Simulation summary

According to optPBE-vdW, AlMn2B2 MAB phase has a computed electronic band gap of 0.00 eV. Measurements on it find a band gap of 0 eV (metallic, no gap).
At the r²SCAN level, a neutral copper vacancy defect (Vac_Cu) in trigonal IrCuK2H6 in P-3m1 (relative to the pure elements, supercell of 60 atoms) (remark: doubtful: the cell's symmetry or starting geometry may have kept it from a lower structure) shows a formation energy of 1.05 eV.